PBEsol run on barium rhodium boride (BaRh2B2) [I4/mmm, no. 139] finished: net moment = 0.00 μB/atom
r2SCAN run on NaB2AsO6 [Fdd2] finished: net moment = 0.00 μB/atom
PBE run on Pd2B [I4/mcm] finished: net moment = 0.00 μB/atom
r2SCAN run on YRe2BC [Cmcm, no. 63] finished: net moment = 0.00 μB/atom
PBE run on lanthanum iridium boride (LaIr2B2) [Fddd, no. 70] finished: net moment = 0.00 μB/atom
r2SCAN run on ScHf5As6Se12 [P31m] finished: net moment = 0.00 μB/atom
r2SCAN run on indium telluride (In2Te3) [Cc, no. 9] finished: net moment = 0.00 μB/atom
HSE06+D3 run on FeOCl-type ZrNBr finished: net moment = 0.00 μB/atom
r2SCAN run on barium rhodium boride (Ba2Rh5B4) [Fddd, no. 70] finished: net moment = 0.00 μB/atom
r2SCAN run on intermetallic ErNi2Sn [P63/mmc, no. 194] (remark: 4f moments left out) finished: net moment = 0.00 μB/atom
r²SCAN+U run on strontium cobalt iron oxide (Sr2CoFeO6) [I4/mmm, no. 139] finished: net moment = 0.70 μB/atom; vs lab value: SrFe0.5Co0.5O3 (alloy, Pm-3m): saturation moment per atom = 0.604 μB
r²SCAN+U run on FeGaO2Cl2 [P21] finished: net moment = 0.00 μB/atom
r2SCAN run on BaHI [P4/nmm, no. 129] finished: net moment = 0.00 μB/atom
HSE06+D3 run on MgGa2Se4 [I-4] finished: net moment = 0.00 μB/atom
r2SCAN run on ErClF2 [P42/mnm, no. 136] (remark: 4f moments left out) finished: net moment = 0.00 μB/atom
r2SCAN run on BeSi2O5 [Ccc2, no. 37] finished: net moment = 0.00 μB/atom